Simulation summary

Crystal  Symmetry  Case  experiment  Functional  Remark  Result
BaZnF₄ (barium zinc fluoride)  R3̄m  -  -  SevenNet-0 (machine-learned potential)  doubtful: the cell is unstable against strain in DFT  c11 47.14 GPa; c12 90.74 GPa; c13 49.98 GPa; c33 69.69 GPa; c44 32.48 GPa
KLaCr2O6  P4/mmm  -  -  MACE-MPA-0 (machine-learned potential)  -  atomic volume 11.9 Å3/atom
WTeSe  -  two-dimensional structure  -  HSE  -  calculated direct gap Eg,dir 1.689 eV
Cd3Zn5  Pmm2  at 6 GPa  -  AM05  -  DOS within ~0.2 eV of EF 0.241 states/eV per atom
clinoenstatite (MgSiO₃)  -  (010)-plane biaxial strain: +0.8%  -  r²SCAN  doubtful  hole effective mass (harmonic mean over directions) 6.225 m_0
ordered SrGa₁.₅Al₂.₅  P2  -2.4% strain applied along the [001] axis  -  PET-MAD-S 1.6 (machine-learned potential)  -  strain energy Es 3.728 meV/atom; uniaxial stress σ (positive in tension) -2.360 GPa
ordered Ba₀.₅Sr₀.₅Zr₀.₅Ti₀.₅O₃  P4/nmm  -  -  rigid-ion Morse (force field)  -  Hill-averaged shear modulus GH 89.52 GPa; Young's modulus (Voigt–Reuss–Hill average) 228.6 GPa; maximum zone-centre phonon frequency ω_max of the modelled cell 896.8 cm^-1; ΔE relative to the F4̄3m configuration -3.454 meV/atom; Voigt-Reuss-Hill Poisson ratio ν_VRH 0.277; longitudinal acoustic velocity (polycrystalline average) 7.142 km s⁻¹
Ti₂P₄S  P6̄m2  -  -  GGA-PBE  -  DOS within ~0.2 eV of EF 0.658 states/eV per atom
alpha-PbO2-type GeO₂  -  -  -  GGA-PBE  -  electron effective mass m* 0.17 m_0
BaAl2ZrO6  P4/mmm  -  -  GGA-PBEsol  -  unit cell dimension a 3.744 angstrom; unit cell dimension c 7.460 angstrom; density ρ 6.010 g/cm3; mean nearest-neighbour (NN) spacing 1.998 angstrom; shortest center-to-vertex distance in the O coordination polyhedron 1.807 angstrom; longest O–neighbour distance in the first coordination sphere 1.923 angstrom
ordered Hg₀.₂₅Cd₀.₇₅S₀.₅Se₀.₅  P3m1  (0001)-plane biaxial strain: +2%  -  MACE-MPA-0 (machine-learned potential)  -  strain energy Es 5.449 meV/atom; half-trace of the in-plane stress tensor (compression negative) 1.510 GPa
ZnSb  Pbca  on the lattice of CdSb  -  GGA-PBE  -  DOS within ~0.4 eV of EF 0.105 states/eV per atom
W3MoS4Se4  P3m1  -  -  PBE+D3(BJ)  -  atomic volume 18.5 Å3/atom
Mg₂Cd₃Sn₃O₈ (magnesium cadmium tin oxide)  P4mm  -  -  MACE-MPA-0 (machine-learned potential)  doubtful: it includes the strain energy of another functional's geometry  heat of formation -1.41 eV atom⁻¹
KCrH₃ (potassium chromium hydride)  Pm3̄m  -  -  GGA-PBEsol  -  density ρ 2.749 g/cm3; mean nearest-neighbour (NN) spacing 2.082 angstrom; unit cell dimension a 3.845 angstrom; average H-site bond length (2 nearest neighbors) 1.923 angstrom
diamond cubic Si  -  -  shear modulus = 65 GPa (single crystal, approximate), Young's modulus = 160 GPa (diamond), C11 = 166 GPa (diamond, ultrasonic wave propagation), C12 = 64 GPa (single crystal, 300 K), C44 = 79.6 GPa (single crystal, 298 K, adiabatic), Poisson's ratio = 0.22 (298 K)  Tersoff (force field)  -  Hill-averaged shear modulus GH 51.68 GPa; Young's modulus (Voigt–Reuss–Hill average) 131.8 GPa; c11 142.5 GPa; c12 75.40 GPa; c44 69.02 GPa; Voigt-Reuss-Hill Poisson ratio ν_VRH 0.275
B1 AlN  -  -  AlN (wurtzite, P63mc): band gap = 6.2 eV (300 K, direct)  GW (G0W0@PBE)  -  calculated bandgap energy 5.94 eV
AgAlS2  P3m1  +1% uniaxial strain along [1-100]  unstrained AgAlS2 (chalcopyrite, I-42d): band gap = 3.13 eV  r²SCAN  -  calculated direct gap Eg,dir 2.406 eV
ZrSnSe₄ (zirconium tin selenide)  Cmmm  -  -  GGA-PBEsol  -  DOS within ~0.2 eV of EF 0.193 states/eV per atom
TlCu₂TaS₄ (thallium copper tantalum sulfide)  Ama2  biaxially strained by +2.4% in the (001) plane, cell otherwise fixed  -  GGA-PBEsol  -  calculated bandgap energy 1.72 eV
YSc₂BN₄  I4/mmm  -  -  PET-OMAD-S (machine-learned potential)  -  lowest optical phonon frequency at Γ (imaginary shown as negative) -502.6 cm^-1
In₃Na₅O₄ (indium sodium oxide)  Cm  -  -  MACE-MPA-0 (machine-learned potential)  -  heat of formation -1.03 eV atom⁻¹
Fe-Ni compound FeNi  Pm3̄m  -  FeNi (tetrataenite, P4/mmm): density = 8.28 g/cm³  GGA-PBEsol  -  density ρ 8.567 g/cm3; mean nearest-neighbour (NN) spacing 2.434 angstrom; unit cell dimension a 2.811 angstrom; average Ni-site bond length (8 nearest neighbors) 2.434 angstrom
Sr₃HfTiO₇ (strontium hafnium titanium oxide)  I4mm  +0.75% strain applied along the [001] axis  -  GGA-PBE  -  calculated bandgap energy 1.91 eV